Task: estimate the sX-LDA result for Hf2TaWS8 in No. 156.
Answer: computed band gap 0.00 eV

Task: estimate the HISS result for La3Pt2N3P2 in No. 139 (on the lattice of La3Ni2N3P2).
Answer: computed band gap 0.00 eV

Q: What does HSE06+D3 give for fcc Ar in No. 225?
A: The computed band gap is 10.20 eV.
In experiments on it, the band gap is 14.15 eV.

Q: What does MGGAC give for A15 Mo3Al?
A: The computed band gap is 0.00 eV.
When it is measured, the band gap is 0 eV (A15, a metal, no gap).

Q: What does PBEsol give for Cs2KTiF6 in Fm-3m?
A: The computed band gap is 0.00 eV.

Task: estimate the DD-r2SCANH result for C2H7N3S2 in No. 2.
Answer: computed band gap 3.40 eV

Task: estimate the WC result for Ca2FeMoO6 in No. 225.
Answer: computed band gap 0.00 eV

Task: estimate the HSE06 result for Cs2AgCuTe2 in No. 187.
Answer: computed band gap 1.31 eV

Q: What does r²SCAN give for Mg2Pb5S5Se2 in No. 8?
A: The computed band gap is 0.90 eV.

Q: What does HSE06 give for PdSe2 in No. 205 (+2% uniaxial strain along [010], other dimensions held)?
A: The computed band gap is 0.00 eV.
As measured, unstrained PdSe2 (layered pentagonal, Pbca) has a band gap of 0.49 eV (300 K, photoconductor spectral response).

Task: estimate the r2SCAN+rVV10 result for Al2CO in No. 166.
Answer: computed band gap 1.19 eV

Q: What does HSE06 give for Hf8Ir4As3P in No. 8 (on the lattice of Hf8Ni4As3P)?
A: The computed band gap is 0.00 eV.

Task: estimate the PBEsol result for Ge3Si4C3 in No. 8 (at 4 GPa) (remark: doubtful: it relaxed to a cell whose proportions differ from the given one's by over 8%).
Answer: computed band gap 0.00 eV

Task: estimate the HSE06+D3 result for In5Ga3Se7S in P3m1.
Answer: computed band gap 1.32 eV

Q: What does HSE06 give for ZnTl3AsSe4 in P1 (+1% biaxial strain in the (001) plane)?
A: The computed band gap is 0.77 eV.

Task: estimate the HISS result for V2IrRh in No. 65.
Answer: computed band gap 0.00 eV